Simulation summary

Zr5Ru4Ni [P4/mmm]; GGA-PBEsol; elastic modulus C33: 258.6 GPa; elastic modulus C44: 60.76 GPa; Poisson's ratio (Voigt–Reuss–Hill average): 0.335; polycrystalline longitudinal elastic wave velocity vl: 5.504 km/s; speed of sound (shear waves, polycrystal): 2.743 km/s; Debye temperature from elastic constants: 358.5 K
NbVC [Pnma]; r²SCAN; electronic density of states near the Fermi level (within about 0.4 eV): 0.471 states/eV per atom
HfSe3 [P21/m, no. 11], selenium-site boron (site 3 of 3), 1/24 substitution; r2SCAN+D3(BJ) (remark: doubtful); energy of substitution: 4.3 eV
MnFeGa12 [Amm2], neutral Ga vacancy (next to 1 Fe, 9 Ga and 1 Mn), 28-atom cell; r²SCAN (remark: doubtful: a label or description may not fit the structure that was computed); electronic density of states near the Fermi level (within about 0.4 eV): 0.337 states/eV per atom
Y5CaSe6 [C2/m, no. 12]; PET-OMat-S (machine-learned potential); minimum optical phonon frequency ω_min at the Γ point (imaginary modes negative): 49.87 cm^-1
Ni4Ru5CoRh2 [Cm, no. 8]; HSE06 (remark: doubtful: it includes the strain energy of another functional's geometry); energy of mixing ΔE_mix (reference states: RhCo3Ni2 and RhRu3Ni2, both in space group Amm2): -103.7 meV atom⁻¹
GaAs (100) [P42/mnm, no. 136], d_slab = 10.4 Å; r²SCAN; calculated bandgap: 1.3 eV [measured: bulk GaAs (zincblende, F-43m): band gap = 1.43 eV]
Cu6LuO8 [Fm-3m, no. 225], copper-site silver, 16.7% Ag-doped; HSE06; electronic density of states near the Fermi level (within about 0.4 eV): 0.305 states/eV per atom
WTi2P2 [P4/mbm, no. 127]; LDA; formation energy: -1.0 eV atom⁻¹
NiCo3 [Pmmn, no. 59]; GGA-PBEsol; electronic density of states near the Fermi level (within about 0.2 eV): 0.696 states/eV per atom; DOS spin polarization near EF: -54.20 %; maximum atom-resolved spin moment: 1.673 μ_B
Al5Co4Nb [P4/mmm, no. 123], neutral missing niobium atom, 40-atom supercell; AM05; electronic density of states near the Fermi level (within about 0.4 eV): 0.506 states/eV per atom
L12 Ir3Ti [Pm-3m, no. 221], titanium-site tungsten, 1/8 substitution; rVV10 (remark: doubtful: it includes the strain energy of another functional's geometry); energy of substitution: 1.2 eV
Ni2PtFe3 (100) [Pmma, no. 51], d_slab = 5.5 Å; GGA-PBEsol; work function φ: 4.9 eV
HfPb5BaO8 [Immm, no. 71]; r²SCAN; harmonic mean of the directional hole effective masses: 0.403 m0
KBH4 [P42/nmc], (001) surface, 13.0 Å film; HISS; electron affinity: 0.6 eV
TiHf4S4Se6 [P3m1, no. 156], neutral missing selenium atom (site 2 of 6), 45-atom supercell; r2SCAN+D3(BJ); calculated highest occupied to lowest unoccupied eigenvalue gap: 0.000 eV
Ni3AgC [Pm-3m]; GGA-PBEsol; net magnetization: 0.1 μB/atom
ZnIr3Fe2 (110) [P4/mmm, no. 123], d_slab = 7.6 Å; GGA-PBEsol; calculated bandgap: 0.0 eV
NbB [Fm-3m]; MS-PBEl; cell volume per atom: 12 Å3/atom [measured: NbB (Cmcm): volume = 11.39 Å³/atom (diffraction)]
Sn2PtPd2 (100) [Cmc21, no. 36], d_slab = 6.5 Å; LDA (remark: doubtful: it includes the strain energy of another functional's geometry); surface energy per unit area: 1.5 J/m^2
Ga2Cu3Ca2 [C2/m, no. 12], gallium-site zinc, 1/8 substitution; GGA-PBEsol; energy of substitution: 0.5 eV
permingeatite (Cu3SbSe4), copper-site gallium (site 2 of 2), 1/12 substitution; GGA-PBEsol; energy of substitution: -0.4 eV
WVS2Se2 [P1], As substituting for S (site 4 of 4), 1 in 8; rev-vdW-DF2 (remark: doubtful: the cell may not be fully relaxed); electronic density of states near the Fermi level (within about 0.4 eV): 0.603 states/eV per atom
BaLa2Co [P-3m1]; GGA-PBEsol; electronic density of states near the Fermi level (within about 0.2 eV): 1.054 states/eV per atom; average Fermi velocity: 2.555 10⁵ m/s; modulus of rigidity (Hill average): 9.75 GPa; Hill Young's modulus EH: 25.52 GPa; elastic modulus C11: 45.14 GPa; elastic modulus C12: 19.73 GPa